Computed values

AgMnO₂ [C2/m], +2% (100) biaxial strain / optB86b-vdW+SOC (remark: not the ground state) / net magnetization 1.00 Bohr magnetons per atom
Fe₂Co₃Sn [P3̄m1], same cell size and shape as Fe₂Co₃Ge / optB88-vdW / net magnetization 1.57 Bohr magnetons per atom
NiSiO3 [R-3], -0.75% uniaxial strain along [0001] / PBEsol+U / net magnetization 0.40 Bohr magnetons per atom
FeAs2O [Pmc21], -3.6% uniaxial strain along [100] / rVV10 / net magnetization 0.00 Bohr magnetons per atom
ZrV2S4Se2 [P-3m1], -2.25% biaxial strain in the (0001) plane, other dimensions held / HISS / net magnetization 0.25 Bohr magnetons per atom
Rb₂CrBr₄ [I4/mmm] / r²SCAN / net magnetization 0.57 Bohr magnetons per atom
FeCoNi₂ [P4/mmm] / HISS (remark: doubtful: it relaxed to a cell whose proportions differ from the given one's by over 8%) / net magnetization 1.64 Bohr magnetons per atom
IrAu₂ [I4/mmm] / optB88-vdW / net magnetization 0.11 Bohr magnetons per atom
MgPt₂Ni [Cmmm], sheared by +6.75% between the [010] and [100] axes / mBEEF / net magnetization 0.28 Bohr magnetons per atom
BaTiMnSb₂O [Pmmm] / r²SCAN / net magnetization 0.58 Bohr magnetons per atom
2H-VTe₂ / rVV10 / net magnetization 0.30 Bohr magnetons per atom
hexagonal FeGe [P6/mmm], +3% biaxial strain in the (10-10) plane / HISS / net magnetization 1.36 Bohr magnetons per atom; vs measured: unstrained FeGe (cubic B20, P213): saturation moment per atom = 0.5 μB
YNi₂Al₃ [P6/mmm], same cell size and shape as YPd₂Al₃ / PBEsol / net magnetization 0.00 Bohr magnetons per atom
EuC₂ [I4/mmm], +1% (001) biaxial strain / PBEsol / net magnetization 2.25 Bohr magnetons per atom; vs measured: unstrained EuC2 (C2/c): saturation moment per atom = 2.233 μB (ceramic, 2.5 K, vibrating sample magnetometry up to 14 T)
FeBe₃ [P4/mmm], +0.8% [110] uniaxial strain / rev-vdW-DF2 (remark: not the ground state) / net magnetization 0.00 Bohr magnetons per atom
Ni₂Cu [P3̄m1] / PBEsol+SOC / net magnetization 0.28 Bohr magnetons per atom
Ni₃Au₃Pd₂ [C222] / PBEsol / net magnetization 0.23 Bohr magnetons per atom
BaCo2Sb2 [I4/mmm] / HSE06 (remark: doubtful: it relaxed to a cell whose proportions differ from the given one's by over 8%) / net magnetization 0.77 Bohr magnetons per atom
Ti₄SiGe₃ [Cm], same cell size and shape as Sn₄SiGe₃ / PBEsol / net magnetization 0.13 Bohr magnetons per atom
Rh₂Co₃Ni [C2/m], +1% [001] uniaxial strain / PBEsol / net magnetization 1.08 Bohr magnetons per atom
TiAlCo₄ [F4̄3m] / rev-vdW-DF2 / net magnetization 0.34 Bohr magnetons per atom
Ru₄NiAu [P4/mmm] / GAM (remark: doubtful) / net magnetization 0.16 Bohr magnetons per atom
CaMn₂Bi₂ [I4/mmm], 0.5 GPa / optB86b-vdW / net magnetization 0.00 Bohr magnetons per atom
RhAu [I41/amd], on the lattice of RhPt / r2SCAN+D3(BJ) / net magnetization 0.51 Bohr magnetons per atom